## Ni5Cu7 [P3m1], at 4.5 GPa
DFT-PBEsol results
volume: 10.7 Å³/atom

## Co<sub>3</sub>Pt<sub>5</sub> [Pmm2, no. 25]
DFT-PBEsol results
net moment: 0.90 μB/atom

## Fe<sub>6</sub>AlSi [P4/mmm, no. 123]
r2SCAN-L results
volume: 11.7 Å³/atom

## CaWO4 [I41/a]
DFT (r2SCAN) results
volume: 13.1 Å³/atom
lab value: volume = 13.02 Å³/atom (298 K, diffraction)